Calculated properties

formula & symmetry & system & experimental value & method & volume [Å³/atom] \\
\hline
AuZnCsTe$_2$ & Cmme & - & - & DFT-HSE06 & 36.0 \\
YNbO3 & Pca21 & - & - & r²SCAN+rVV10 & 12.7 \\
SbBrF$_2$ & P2$_1$/c & - & - & r²SCAN+D4 & 24.3 \\
AlCu$_2$Ca & Pna2$_1$ & - & - & DFT-PBEsol & 17.2 \\
ZrRb$_2$Te$_3$ & P2$_1$/c & - & - & DFT-r2SCAN & 39.8 \\
Ti$_5$Li$_2$N$_7$ & C2/m & - & - & DFT-r2SCAN & 9.3 \\
GeSbPSe & R3m & - & - & r²SCAN+rVV10 & 23.9 \\
Rh$_5$Sc$_4$Ca & P4/mmm & - & - & DFT-r2SCAN & 17.1 \\
CoMg$_{19}$O$_{20}$ & P4/mmm & - & - & r²SCAN+U & 9.3 \\
SrGe$_2$O$_5$ & Cmce & - & - & DFT-r2SCAN & 11.4 \\
InC3Te & R-3m & - & - & rev-vdW-DF2 & 20.3 \\
HoCuO3 & Cmc21 & no spin & - & r²SCAN+U & 12.2 \\
PtK$_2$H$_4$ & P4/mmm & - & - & DFT-r2SCAN & 17.8 \\
barium nickelate & Pnma & - & BaNiO3 (P63mc): volume = 13.20 Å³/atom (diffraction) & r²SCAN+U & 13.2 \\
alpha-SnSe & Pnma & - & SnSe (Fm-3m): volume = 27.27 Å³/atom (diffraction) & DFT-r2SCAN & 28.3 \\
molybdenum dioxide & P6$_3$/mmc & - & MoO2 (P21/c): volume = 10.83 Å³/atom (diffraction) & r²SCAN+rVV10 & 11.2 \\
ordered Mg$_{0.4}$Zn$_{0.6}$TiO$_3$ & Cc & - & - & r²SCAN+U & 10.2 \\
TcReV$_2$ & Fm$\bar{3}$m & - & - & DFT-r2SCAN & 13.7 \\
Ta$_3$Si$_2$N$_6$ & P6$_3$/mmc & - & - & DFT-r2SCAN & 10.8 \\
ZnAgPdDy & F$\bar{4}$3m & - & - & DFT-PBEsol & 18.0 \\
Mo$_3$HgY$_4$O$_{16}$ & P2/c & - & - & DFT-r2SCAN & 12.9 \\
CdCs$_2$GeSe$_4$ & C2/c & - & - & r²SCAN+rVV10 & 33.7 \\
TaNaS$_2$ & P6$_3$/mmc & - & - & DFT-r2SCAN & 17.7 \\
GaScYSbO$_7$ & Ima2 & - & - & DFT-r2SCAN & 11.6 \\
magnesium bismuthate & P321 & - & - & DFT-r2SCAN & 12.8 \\
PdNiO$_2$ & R$\bar{3}$m & - & - & DFT-r2SCAN & 10.7 \\
Zn2TiGeN4 & I-4 & - & - & DFT-HSE06 & 11.7 \\
AlMgLiNaBTe$_5$ & C222$_1$ & - & - & B3LYP & 30.6 \\
Sn$_2$ZnSrO$_6$ & R3 & - & - & DFT-HSE06 & 12.9 \\
TiSc$_3$B$_8$ & Fmmm & - & - & DFT-r2SCAN & 9.6 \\
PbCs$_2$Ge & P$\bar{4}$2c & - & - & DFT-r2SCAN & 46.1 \\
BiBa$_4$Sb$_3$O$_{12}$ & R$\bar{3}$ & - & - & DFT-r2SCAN & 15.5 \\